Computed values

## NaAlP2Se4S2 (No. 1)
HSE06+D3 results
volume: 23.5 Å³/atom

## ScAlN2 (R3m), +3% biaxial strain in the (0001) plane, other dimensions held
r²SCAN results
energy relative to the unstrained cell: 25.57 meV/atom
mean in-plane stress, positive in tension: 10.53 GPa

## Hf5Cd (No. 123), uniaxially strained by -1% along [100]
GGA-PBEsol results
lowest optical phonon at the zone centre (negative if imaginary): 50.85 cm⁻¹

## Nb2W (No. 164)
DFT-LDA results
density of states within about 0.4 eV of the Fermi level: 0.967 states/eV per atom

## TaAl (No. 65)
PET-OMat-S (machine-learned potential) results
remark: doubtful: it relaxed to a cell whose proportions differ from the given one's by over 8%
volume: 16.8 Å³/atom

## ordered Mg0.2Hg0.2Zn0.6S0.6Te0.4 (No. 8)
r2SCAN+rVV10 results
hole mass (harmonic mean over directions): 0.411 m_e

## Pt2CuAl6 (P-3m1)
r²SCAN results
energy of formation: -0.71 eV/atom

## ordered NaIn0.5Ga0.5H2 (No. 38)
TASK results
calculated smallest direct gap: 1.887 eV

## Cr2Ru3Ir3 (No. 69)
r²SCAN results
remark: doubtful
net moment: 0.21 μB/atom

## ZrIr2Zn (No. 123), under biaxial strain of +1.5% in the (110) plane
r²SCAN results
volume: 15.8 Å³/atom

## Y2Ni2Sn (No. 71)
GGA-PBEsol results
lattice constant a: 4.218 Å
lattice constant b: 5.562 Å
lattice constant c: 8.219 Å
density: 7.129 g/cm³
mean distance to the nearest neighbour: 2.642 Å

## In2Ga5Sb4As3 (No. 8)
r²SCAN results
energy of formation: -0.29 eV/atom

## Hf4GaPb (I422)
TM results
density of states within about 0.2 eV of the Fermi level: 0.603 states/eV per atom

## Pb2CrSbO6 (No. 12)
HSE results
remark: doubtful
mean electron mass: 0.49 m_e

## NbAu (Cmme)
PBEsol+DMFT results
largest lasting moment of a d shell in the paramagnet: 0.065 μB
largest instantaneous moment of a d shell: 1.742 μB
mass enhancement of the quasiparticles: 1.084

## SiGe (Pnnm)
HSE results
remark: doubtful: it includes the strain energy of another functional's geometry
energy of formation: 0.02 eV/atom

## ordered Cd0.5Zn0.5SiAs2 (No. 82), under biaxial strain of +2% in the (100) plane
r²SCAN results
volume: 23.2 Å³/atom

## V2NAs (No. 194)
TPSS results
energy of formation: -0.79 eV/atom

## B2NP (R3m), +1.5% biaxial strain in the (0001) plane
SOGGA results
volume: 8.8 Å³/atom

## orthorhombic bismuth metasilicate (No. 36), -3% axial strain along [100] at fixed cross-section
optB88-vdW results
calculated smallest direct gap: 2.617 eV

## Pb3Sn3Se4S2 (P1)
rVV10 results
highest zone-centre vibration of the computed cell: 196.0 cm⁻¹
energy of mixing from PbSnSe2 and PbSnS2 in the R3m structure: 4.243 meV/atom

## NbNi (No. 11), at the lattice parameters of MoNi
GGA-PBEsol results
mean distance to the nearest neighbour: 2.496 Å
mean distance from the Nb site to its 14 nearest neighbours: 2.753 Å

## MgZnSiO4 (No. 74)
r2SCAN+rVV10 results
remark: doubtful: it includes the strain energy of another functional's geometry
energy of formation: -2.61 eV/atom

## ordered Mg0.5Cd0.5O (No. 166), under biaxial strain of +2% in the (0001) plane
mBEEF results
energy relative to the unstrained cell: 7.354 meV/atom
mean in-plane stress, positive in tension: 5.334 GPa

## Sc2Zn2Sn (Cmmm)
HSE03 results
volume: 19.5 Å³/atom

## ordered Hg0.2Zn0.8Te (No. 44)
SG4 results
calculated band gap: 0.73 eV

## lead(II) oxide (PbO) (No. 198)
vdW-DF-cx results
remark: doubtful: this method may have relaxed the cell to another structure than the given one
volume: 18.7 Å³/atom
measured: PbO (P4/nmm): volume 19.65 Å³/atom (30 K, diffraction)

## Mg5ZnS2Se2Te2 (No. 1)
r²SCAN results
static permittivity: 7.5

## Ga2Se2Te (No. 166), under biaxial strain of +0.5% in the (0001) plane
rVV10 results
density of states within about 0.2 eV of the Fermi level: 0.335 states/eV per atom
energy relative to the unstrained cell: 0.435 meV/atom
mean in-plane stress, positive in tension: 0.520 GPa

## W2IrNi (No. 25), uniaxially strained by -3% along [100]
HSE12s results
density of states within about 0.2 eV of the Fermi level: 0.482 states/eV per atom
mean Fermi velocity: 5.465 10⁵ m/s
energy relative to the unstrained cell: 22.42 meV/atom
uniaxial stress, positive in tension: -18.57 GPa

## Ga2AlNP2 (No. 156), under biaxial strain of +1% in the (0001) plane
TM results
remark: doubtful: the cell isn't fully relaxed
energy relative to the unstrained cell: 4.144 meV/atom
mean in-plane stress, positive in tension: 2.326 GPa

## BaCdOSe (P63mc)
GGA-PBEsol results
volume: 24.7 Å³/atom